Simulation summary

Formula & Symmetry & Functional & Calculated band gap [eV] & experiment \\
\hline
Ta$_4$Ra$_5$O$_{15}$ & P$\bar{3}$m1 & hybrid DFT (HSE06) & 4.6 & - \\
CoCaSiN & P4/nmm & DFT (r2SCAN) & 0.0 & - \\
Al$_4$PbBaO$_8$ & Pm & hybrid DFT (HSE06) & 5.6 & - \\
Cr$_4$InS$_8$ & F$\bar{4}$3m & hybrid DFT (HSE06) & 0.0 & - \\
InYBa$_2$Te$_5$ & Cmc2$_1$ & hybrid DFT (HSE06) & 1.5 & band gap 1.36 eV (powder, diffuse reflectance) \\
CoAgF$_6$ & P$\bar{1}$ & hybrid DFT (HSE06) & 2.2 & - \\
NiSrSi$_3$ & I4mm & DFT (r2SCAN) & 0.0 & - \\
ilmenite silver metaantimonate & R$\bar{3}$ & DD-r2SCANH with spin-orbit coupling & 2.8 & band gap 2.5 eV (ilmenite, ceramic, 300 K, spectroscopic ellipsometry) \\